{"compound": "Mg2HgZn2S5", "space_group": "R3m", "method": "r²SCAN", "minimum optical phonon frequency ω_min at the Γ point (imaginary modes negative) [cm-1]": 23.24, "orientation-averaged phonon thermal conductivity at room temperature [W/m-K]": 3.684, "κL (⊥ c, 300 K) [W/m-K]": 5.197, "directionally averaged lattice thermal conductivity at room temperature without isotope scattering [W/m-K]": 3.803}
{"compound": "TaNbAu2", "space_group": "P4/mmm", "system": "on the lattice of TaNbPd2", "method": "r²SCAN", "remark": "doubtful", "mean magnitude of the group velocity on the Fermi surface [10⁵ m/s]": 4.735}
{"compound": "ZrSi3C4", "space_group": "P-4m2", "method": "PBEsol", "average volume per atom [Å³/atom]": 11.7}
{"compound": "GaAl2N3", "space_group": "P-3m1", "system": "+2% uniaxial strain along [11-20]", "method": "HSE06", "calculated smallest direct gap [eV]": 5.451, "experiment": "GaAl2N3 (alloy, P63mc): band gap = 4.87 eV (film, optical transmittance and reflectance)"}
{"compound": "Ga3PO7", "space_group": "R3m", "system": "on the lattice of Al3PO7", "method": "HSE06", "calculated band gap Eg [eV]": 6.33}
{"compound": "BeSnPAs", "space_group": "I2_12_12_1", "method": "LDA", "reciprocal of the direction-averaged inverse hole effective mass [mₑ]": 0.181}
{"compound": "YPd2Sn", "space_group": "Fm-3m", "method": "r²SCAN", "remark": "doubtful: differences from other cells or methods may come from unequal k-meshes, smearings or other settings; without LO-TO splitting", "highest-frequency Γ mode without LO–TO splitting [cm-1]": 171}
{"compound": "Hf4NiGa", "space_group": "I422", "method": "r²SCAN", "remark": "doubtful: the average over energy may be far from the value at the Fermi level itself, and can even change the other way", "average DOS within approximately ±0.2 eV of the Fermi level [states/eV per atom]": 0.996}
{"compound": "CsKAuAs", "space_group": "Ama2", "method": "r²SCAN", "minimum optical phonon frequency ω_min at the Γ point (imaginary modes negative) [cm-1]": 38.66}
{"compound": "Mg2CdSe3", "space_group": "Cc", "method": "LDA", "calculated band gap Eg [eV]": 1.92}
{"compound": "K2CoF2Br2", "space_group": "C2/m", "method": "r2SCAN+rVV10", "average volume per atom [Å³/atom]": 21.8}
{"compound": "H", "space_group": "P63/mmc", "method": "r2SCAN+D3(BJ)", "remark": "doubtful: two programs disagree under rVV10", "average volume per atom [Å³/atom]": 13.6}
{"compound": "InGaBP3", "space_group": "P63mc", "method": "PET-MAD-S 1.6 (machine-learned potential)", "remark": "without LO-TO splitting", "highest-frequency Γ mode without LO–TO splitting [cm-1]": 702}
{"compound": "Ga2Se5", "space_group": "I4/m", "method": "AM05", "E_form [eV atom⁻¹]": -0.39}
{"compound": "InGaS2", "space_group": "Ima2", "method": "r²SCAN", "electron effective mass [mₑ]": 0.26}
{"compound": "Y3SbBi2", "space_group": "P-3m1", "method": "MACE-MPA-0 (machine-learned potential)", "compression modulus [GPa]": 54}